Formula  Symmetry  System  Method  Volume per atom [A^3/atom]  lab value
β-tridymite silica  P6_3/mmc  -1% equibiaxial strain in (0001)  CHGNet 0.3.0 (machine-learned potential)  17.1  unstrained SiO2 (P63/mmc): volume 15.23 Å³/atom (diffraction)
Ti2NbTaSi4  Pmmm  -0.8% equibiaxial strain in (010)  PBE  15.2  -
ZrZn2Al  P4/mmm  -  PBEsol  16.2  -
HgCdSeTe  Pmm2  -1.5% equibiaxial strain in (010)  PET-MAD-S 1.6 (machine-learned potential)  31.8  -
AlMoCo2  Cmmm  -  PBEsol  12.1  -
YSc3O6  R3  +1.5% equibiaxial strain in (11-20)  PBE  12.7  -
InGa2As3  P3m1  -  PBEsol+D3(BJ)  24.0  -
BAlAsSb  P3m1  -  PBEsol  20.8  -
Ga2Al5P2As5  R3m  -  PBE+D3  22.5  -
Ti2CrN3  P-3m1  -  r2SCAN  9.4  -
niobium dioxide  I4_1/amd  -0.5% equibiaxial strain in (110)  LDA  11.3  unstrained NbO2 (I41/a): volume 11.68 Å³/atom (diffraction)
Ta2Ru2CN3  C2/m  -  PBEsol  10.3  -